Calculated properties

At the WC level, a sheet of PbO (on the lattice of SnO) shows a VBM depth below vacuum of 4.59 eV.
At the SevenNet-l3i5 (machine-learned potential) level, LiMnPO4 (P-421m) (remark: not the ground state) shows an energy relative to the I4̄ ordering of 32.36 meV/atom.
According to GGA-PBEsol, diplatinum silicide (P6̄2m) (uniaxial strain ∥ [11̄00]: +1.5%) has an average strain perpendicular to the loading direction of -0.665 %.
At the r2SCAN+rVV10 level, PbAlSiH (P3m1) shows a DOS at the Fermi level of 0.095 states/eV per atom.
At the GGA-PBEsol level, GeSi₄C (P3m1) (-2% (0001) biaxial strain) shows a near-Fermi-level density of states (DOS, window half-width ≈ 0.2 eV) of 0.180 states/eV per atom and an average of the two in-plane principal stresses (tension taken as positive) of -3.647 GPa.
According to r²SCAN, AlSc₂N₃ (P3̄m1) has an average volume per atom of 10.4 A^3/atom.
At the HSE03 level, ZrVS₄ (P6̄m2) (-1% (0001) biaxial strain) shows a maximum atom-resolved spin moment of 1.115 μB.
Experimentally, TiO2 (P42/mnm) has a band gap of 3.0 eV (rutile, direct). At the GGA-PBE level, rutile TiO2 (P42/mnm) shows a calculated band gap of 1.82 eV.
According to GGA-PBEsol, Ru₄GeSi₃ (R3) (under uniaxial strain of +1.5% in the [0001] direction, other dimensions fixed) has a calculated minimum direct energy gap of 0.251 eV.
According to PET-OMAD-S (machine-learned potential), PdAuCu2Sn2 (Cmcm) has a bulk modulus B_0 of 114 GPa.
According to GGA-PBE, SnSi₃O₈ (Immm) has an average volume per atom of 9.2 A^3/atom.
In experiments on NiFe (alloy, Fm-3m), the saturation moment per atom is 1.64 μB (magnetic induction). According to WC, NiFe (Pm-3m) has a total magnetic moment per atom of 1.70 Bohr magnetons per atom.
At the PW91 level, AgCuGa2O4 (P-6m2) (remark: doubtful: it includes the strain energy of another functional's geometry) shows a ΔH_f of -1.34 eV per atom.
At the r²SCAN level, VNb₂TaO₈ (Cmm2) (-1.5% (001) biaxial strain) shows a near-Fermi-level density of states (DOS, window half-width ≈ 0.4 eV) of 0.311 states/eV per atom, a spin polarization P close to the Fermi level of 75.73 %, a maximum atom-resolved spin moment of 2.295 μB, a strain energy per atom of 5.904 meV/atom and an average of the two in-plane principal stresses (tension taken as positive) of -5.254 GPa.
According to GGA-PBEsol, Ta2VC3 (C2/c) (+2.25% shear strain between [100] and [010]) has a calculated band gap of 0.00 eV.
According to PET-MAD-S 1.6 (machine-learned potential), Sb₄N₃F₃ (C2/m) has an average volume per atom of 15.6 A^3/atom.
At the HSEsol level, YAlN₂ (P3m1) (lattice parameters set to InAlN₂ values) shows a calculated minimum direct energy gap of 3.718 eV.
When TlCl (Pm-3m) is measured, the band gap is 3.22 eV (indirect). According to PBEsol0, rock-salt TlCl (Fm-3m) has a calculated band gap of 3.46 eV.
At the GGA-PBE level, MgZn5O6 (Cm) (+2.4% biaxial strain in the (001) plane, other dimensions held) shows an effective mass of electrons of 0.17 mₑ.
As measured, unstrained Mg2SiO4 (Imma) has a volume of 9.61 Å³/atom (diffraction). At the PET-OMAD-S (machine-learned potential) level, wadsleyite (dimagnesium silicate) (uniaxial strain ∥ [001]: -0.5%) shows an average volume per atom of 9.7 A^3/atom.
According to r²SCAN, CdHgZn₂S₄ (Cm) (P = 1.5 GPa) has a maximum first-shell bond length around mercury of 2.534 Å and a (V − V_0)/V_0 of -2.155 %.
According to MACE-MPA-0+D3(BJ) (machine-learned potential), MgGaInO₄ (Imma) has a ΔH_f of -2.21 eV per atom.
At the GGA-PBE level, Ni₂GeSi (Pmc2₁) (remark: doubtful) shows a near-Fermi-level density of states (DOS, window half-width ≈ 0.2 eV) of 0.253 states/eV per atom.
At the GGA-PBEsol level, PbMgSeTe (R3m) shows a lowest ω_opt(Γ) (< 0 if imaginary) of 64.10 cm⁻¹.
At the PET-OMat-S (machine-learned potential) level, GaIn₂Sb₃ (P3m1) shows a ΔH_f of -0.10 eV per atom.
According to GGA-PBEsol, tritungsten carbide (Pnma) has an average volume per atom of 12.9 A^3/atom.
At the LDA level, Zr₂TiSnS₈ (P2/m) shows an average volume per atom of 20.2 A^3/atom.
According to HSE06@PBE, Ba₃SrNb₂O₉ (P3̄m1) (+3% (0001) biaxial strain) has a calculated minimum direct energy gap of 4.597 eV.
According to GGA-PBE, B2 PtAl (Pm-3m) has an average volume per atom of 14.7 A^3/atom.
At the GGA-PBEsol level, In4AlPAs4 (Cm) (-3% biaxial strain in the (010) plane, other dimensions held) shows a directionally averaged hole effective mass (harmonic mean) of 0.092 mₑ, a strain energy per atom of 22.99 meV/atom and an average of the two in-plane principal stresses (tension taken as positive) of -4.906 GPa.
At the r²SCAN level, PdAu (Fd3̄m) shows a mass density of 15.52 g/cm3, a mean nearest-neighbour distance of 2.842 Å and a cell parameter a of 8.039 Å.
At the revPBE level, lead zirconate titanate 50/50 (Pmm2) (remark: doubtful) shows a directionally averaged hole effective mass (harmonic mean) of 0.545 mₑ.